According to LDA, Ba₂PCl (R3̄m) (+1.5% strain applied along the [11̄00] axis) (remark: doubtful) has an average ε∞ of 6.497 and a n∞ (orientational average) of 2.549.
At the LAK level, ordered CdS₀.₅Se₀.₅ (P3m1) shows an average volume per atom of 28 Å^3/atom.
According to MS2, A15 V3Sb (Pm-3n) has a near-Fermi-level density of states (DOS, window half-width ≈ 0.2 eV) of 0.483 states/eV per atom.
At the PBE level, LiAg₂ (Fd3̄m) ((001) plane strained biaxially by -1%) shows a near-Fermi-level density of states (DOS, window half-width ≈ 0.2 eV) of 0.323 states/eV per atom, an energy relative to the unstrained structure of 0.840 meV per atom and an avg. in-plane stress (+ = tension) of -0.679 GPa.
At the PBE level, Sc₂Mn₂₁C₆ (Fm3̄m) shows a lattice constant a of 10.56 Å.
At the GFN1-xTB (tight binding) level, SnSi7C8 (Cm) (+1.5% shear strain between [001] and [010]) shows a computed direct gap Eg,dir of 2.342 eV.
According to PBEsol, Co₂NiSi₆ (P3̄m1) (at a pressure of 8 GPa) has a near-Fermi-level density of states (DOS, window half-width ≈ 0.2 eV) of 0.208 states/eV per atom.
At the PBE+D3(BJ) level, WVS₄ (P6̄m2) shows a net spin moment of 0.1 μ_B/atom.
At the PBE level, GeYSbS4 (I-4m2) shows a lowest zone-center optical phonon frequency (negative if imaginary) of -136.4 cm^-1.
At the PET-MAD-S 1.6 (machine-learned potential) level, antifluorite K₂SnCl₆ ((001) plane strained biaxially by +1.5%) shows an energy relative to the unstrained structure of 0.777 meV per atom and an avg. in-plane stress (+ = tension) of 0.307 GPa.
At the optB88-vdW level, AlBNAs (Cm) shows a near-Fermi-level density of states (DOS, window half-width ≈ 0.2 eV) of 0.167 states/eV per atom.
At the GW (G0W0@PBE) level, epsilon-FeSi (remark: doubtful: the step to a band edge, which was taken from another method's bands, may not hold here) shows a computed direct gap Eg,dir of 0.236 eV. Experimentally, FeSi (P213) has a smallest direct gap of 0.07 eV (cubic FeSi (B20), single crystal, 7 K, spectroscopic ellipsometry).
At the r²SCAN level, marcasite FeS₂ (+1.6% strain applied along the [001] axis) (remark: without LO-TO splitting) shows a maximum zone-center phonon frequency (no LO-TO splitting) of 454 cm^-1. Experimentally, unstrained FeS2 (Pnnm) has a highest zone-centre phonon of 455 cm⁻¹ (Raman scattering).
At the PBEsol level, LiBiS₂ (R3̄m) shows an E_f of -0.8 eV/atom.
At the PBE level, a sheet of PbO (+0.5% biaxial strain in its plane) shows a CBM depth below vacuum of 1.7 eV.
At the PBEsol level, ordered TlCl₀.₅I₀.₅ (Amm2) (-4.5% strain applied along the [100] axis) shows a maximum first-shell bond length around chlorine of 2.917 Å and an average Poisson strain of 1.816 %.